SevenNet-l3i5 (machine-learned potential) gives ordered Cd₂Ge₀.₅Si₀.₅O₄ (space group P3m1) an elastic constant C44 of 35.49 GPa, a Poisson's ratio (Hill average) of 0.392, a longitudinal speed of sound in a polycrystal of 4.659 km/s, a transverse speed of sound in a polycrystal of 1.964 km/s and an elastic Debye temperature of 273.1 K.
PET-OMat-S (machine-learned potential) gives Nb5Mn5Si6 (space group P31m) an elastic constant C44 of 75.74 GPa.
MACE-MPA-0 (machine-learned potential) gives Cr₂AlTaSe₆ (space group R3) an elastic constant C44 of 41.71 GPa, a Poisson's ratio (Hill average) of 0.230, a longitudinal speed of sound in a polycrystal of 4.277 km/s, a transverse speed of sound in a polycrystal of 2.532 km/s and an elastic Debye temperature of 302.6 K.
MACE-MPA-0 (machine-learned potential) predicts that Cu₃In₂ScO₆ (space group P3̄m1) has an elastic constant C44 of 15.75 GPa, a Poisson's ratio (Hill average) of 0.366, a longitudinal speed of sound in a polycrystal of 5.409 km/s, a transverse speed of sound in a polycrystal of 2.485 km/s and an elastic Debye temperature of 346.4 K.
PET-OMat-S (machine-learned potential) predicts that In2Al3PSb4 (space group R3m) has an elastic constant C44 of 20.70 GPa, a Poisson's ratio (Hill average) of 0.287, a Vickers hardness (empirical estimate) of 3.457 GPa, a longitudinal speed of sound in a polycrystal of 4.125 km/s, a transverse speed of sound in a polycrystal of 2.255 km/s and an elastic Debye temperature of 239.5 K.
PET-OMat-S (machine-learned potential) predicts that Nb3Co2NiSi3 (space group P3m1) has an elastic constant C44 of 46.56 GPa, a Poisson's ratio (Hill average) of 0.337, a longitudinal speed of sound in a polycrystal of 6.126 km/s, a transverse speed of sound in a polycrystal of 3.039 km/s and an elastic Debye temperature of 409.2 K.
PET-OMat-S (machine-learned potential) predicts that TiNiSi (space group P-62m) has an elastic constant C44 of 120.7 GPa, a Poisson's ratio (Hill average) of 0.276, a longitudinal speed of sound in a polycrystal of 7.062 km/s, a transverse speed of sound in a polycrystal of 3.927 km/s and an elastic Debye temperature of 551.3 K.
MACE-MPA-0 (machine-learned potential) gives ordered Ga₀.₇₅Al₀.₂₅As₀.₇₅Sb₀.₂₅ (space group P3m1) an elastic constant C44 of 23.43 GPa, a Poisson's ratio (Hill average) of 0.290, a Vickers hardness (empirical estimate) of 4.189 GPa, a longitudinal speed of sound in a polycrystal of 4.427 km/s, a transverse speed of sound in a polycrystal of 2.408 km/s and an elastic Debye temperature of 272.5 K.
PET-OMat-S (machine-learned potential) predicts that TiTaNb₂N₄ (space group P4/mmm) has an elastic constant C44 of 51.08 GPa, a Poisson's ratio (Hill average) of 0.350, a longitudinal speed of sound in a polycrystal of 6.790 km/s, a transverse speed of sound in a polycrystal of 3.264 km/s and an elastic Debye temperature of 496.1 K.
PET-OMat-S (machine-learned potential) predicts that TaMoC₂ (space group P4/mmm) has an elastic constant C44 of 123.6 GPa, a Poisson's ratio (Hill average) of 0.285, a longitudinal speed of sound in a polycrystal of 6.841 km/s, a transverse speed of sound in a polycrystal of 3.750 km/s and an elastic Debye temperature of 562.5 K.
MACE-MPA-0 (machine-learned potential) predicts that Ag4AlGa3O8 (space group P-3m1) has an elastic constant C44 of 28.23 GPa, a Poisson's ratio (Hill average) of 0.320, a longitudinal speed of sound in a polycrystal of 5.740 km/s, a transverse speed of sound in a polycrystal of 2.955 km/s and an elastic Debye temperature of 427.0 K.
r2SCAN meta-GGA predicts that L12 TiPd₃ has an elastic constant C44 of 118.1 GPa, a Poisson's ratio (Hill average) of 0.299, a longitudinal speed of sound in a polycrystal of 5.602 km/s, a transverse speed of sound in a polycrystal of 3.002 km/s and an elastic Debye temperature of 406.4 K.
r²SCAN+rVV10 gives H₂NiO₂ (space group P3̄m1) (initial space group P3̄m1) an elastic constant C44 of 41.09 GPa, a largest spin moment on one atom of 1.686 μB and a Poisson's ratio (Hill average) of 0.246. Experimentally, it has an ordered moment of 2 μB (beta, brucite type, powder, for Ni, neutron diffraction).
MACE-MPA-0 (machine-learned potential) predicts that Cd3MgS2Se2 (space group P3m1) has an elastic constant C44 of 13.23 GPa.
AM05 predicts that fcc Al has an elastic constant C44 of 43.98 GPa, a Poisson's ratio (Hill average) of 0.308, a longitudinal speed of sound in a polycrystal of 7.041 km/s, a transverse speed of sound in a polycrystal of 3.707 km/s and an elastic Debye temperature of 488.9 K. In the lab, it shows a C44 of 28.5 GPa (cubic, single crystal, 298 K), a Poisson's ratio of 0.34 (face-centered cubic), a longitudinal speed of sound of 6.42 km/s (polycrystal, 295 K), a transverse speed of sound of 3.04 km/s (polycrystal, 295 K) and a Debye temperature of 428 K (referred to 0 K).
PET-OMAD-S (machine-learned potential) gives Cd₆Se₅Te (space group R3) an elastic constant C44 of 12.20 GPa, a Poisson's ratio (Hill average) of 0.369, a longitudinal speed of sound in a polycrystal of 3.430 km/s, a transverse speed of sound in a polycrystal of 1.563 km/s and an elastic Debye temperature of 170.5 K.
PET-OMat-S (machine-learned potential) predicts that NbMnB (space group P6̄2m) has an elastic constant C44 of 195.2 GPa, a Poisson's ratio (Hill average) of 0.225, a longitudinal speed of sound in a polycrystal of 7.902 km/s, a transverse speed of sound in a polycrystal of 4.708 km/s and an elastic Debye temperature of 692.6 K.
DFT-LDA gives SrHg₂ (space group P6/mmm) (remark: doubtful: the pseudopotential, basis or grid may have caused an error) an elastic constant C44 of 24.99 GPa.
PET-OMat-S (machine-learned potential) gives In₃Al₂GaN₆ (space group P31m) an elastic constant C44 of 67.15 GPa, a Poisson's ratio (Hill average) of 0.270, a Vickers hardness (empirical estimate) of 11.79 GPa, a longitudinal speed of sound in a polycrystal of 6.608 km/s, a transverse speed of sound in a polycrystal of 3.709 km/s and an elastic Debye temperature of 516.5 K.
SevenNet-l3i5 (machine-learned potential) predicts that ordered Sn₀.₂Ge₀.₈ (space group I4̄m2) has an elastic constant C44 of 20.65 GPa.
PET-OMat-S (machine-learned potential) gives HfSiC2 (space group P-4m2) an elastic constant C44 of 4.13 GPa.
GFN1-xTB (tight binding) gives ordered Sn₀.₀₆₂₅Ge₀.₅₆₂₅Si₀.₃₇₅ (space group P3m1) an elastic constant C44 of 27.77 GPa.
MACE-MPA-0 (machine-learned potential) predicts that RhAuBi₄ (space group I422) has an elastic constant C44 of 5.87 GPa, a Poisson's ratio (Hill average) of 0.432, a longitudinal speed of sound in a polycrystal of 2.615 km/s, a transverse speed of sound in a polycrystal of 0.903 km/s and an elastic Debye temperature of 103.9 K.
DFT (PBEsol) predicts that WRu (space group P4/mmm) (keeping the NbRu lattice) has an elastic constant C44 of 88.30 GPa.
DFT (PBEsol) gives Rb4Br3Cl (space group Im-3m) an elastic constant C44 of 7.49 GPa, a Poisson's ratio (Hill average) of 0.259, a longitudinal speed of sound in a polycrystal of 2.823 km/s, a transverse speed of sound in a polycrystal of 1.611 km/s and an elastic Debye temperature of 166.5 K.
SevenNet-0 (machine-learned potential) predicts that Sr₂AlNbO₆ (space group P4/mmm) has an elastic constant C44 of 95.66 GPa, a Poisson's ratio (Hill average) of 0.253, a longitudinal speed of sound in a polycrystal of 7.534 km/s, a transverse speed of sound in a polycrystal of 4.331 km/s and an elastic Debye temperature of 617.2 K.
SevenNet-l3i5 (machine-learned potential) gives ordered PbTi₀.₅Zr₀.₅O₃ (space group P4/mmm) an elastic constant C44 of 69.07 GPa.
PET-OMat-S (machine-learned potential) gives Co₂Ni₂Mn (space group R3̄m) an elastic constant C44 of 85.07 GPa, a Poisson's ratio (Hill average) of 0.202, a longitudinal speed of sound in a polycrystal of 5.440 km/s, a transverse speed of sound in a polycrystal of 3.324 km/s and an elastic Debye temperature of 493.6 K.
DFT (PBEsol) gives face-centered cubic Pd an elastic constant C44 of 76.98 GPa, a Poisson's ratio (Hill average) of 0.381, a longitudinal speed of sound in a polycrystal of 4.761 km/s, a transverse speed of sound in a polycrystal of 2.085 km/s and an elastic Debye temperature of 287.2 K. When Pd (Fm-3m) is measured, the C44 is 72 GPa (cubic, single crystal, 298 K, adiabatic), the Poisson's ratio is 0.39 (296 K, annealed), the longitudinal speed of sound is 4.68 km/s, the transverse speed of sound is 1900 m/s (fcc) and the Debye temperature is 273 K (bulk value, not surface).
PBE+D3(BJ) gives wurtzite InSb (space group P63mc) (remark: doubtful) an elastic constant C44 of 15.14 GPa, a Poisson's ratio (Hill average) of 0.316, a Vickers hardness (empirical estimate) of 2.635 GPa, a longitudinal speed of sound in a polycrystal of 3.401 km/s, a transverse speed of sound in a polycrystal of 1.765 km/s and an elastic Debye temperature of 179.7 K. Measurements on InSb (F-43m) find a Knoop hardness of 220 kgf/mm² (25 g load, orientation-dependent), a longitudinal speed of sound of 3.59 km/s (293 K) and a transverse speed of sound of 1.91 km/s (293 K). Measurements on InSb (sphalerite, F-43m) find a Poisson's ratio of 0.27. Measurements on InSb (zincblende, F-43m) find a Debye temperature of 200 K (from elastic constants).
Stillinger-Weber (force field) gives Hg4S3Te (space group P3m1) an elastic constant C44 of 18.52 GPa, a Poisson's ratio (Hill average) of 0.355, a longitudinal speed of sound in a polycrystal of 3.280 km/s, a transverse speed of sound in a polycrystal of 1.555 km/s and an elastic Debye temperature of 173.8 K.
PET-OMat-S (machine-learned potential) predicts that ordered RuGe₀.₅Si₀.₅ (space group P4/mmm) has an elastic constant C44 of 69.02 GPa, a Poisson's ratio (Hill average) of 0.315, a longitudinal speed of sound in a polycrystal of 6.113 km/s, a transverse speed of sound in a polycrystal of 3.174 km/s and an elastic Debye temperature of 446.5 K.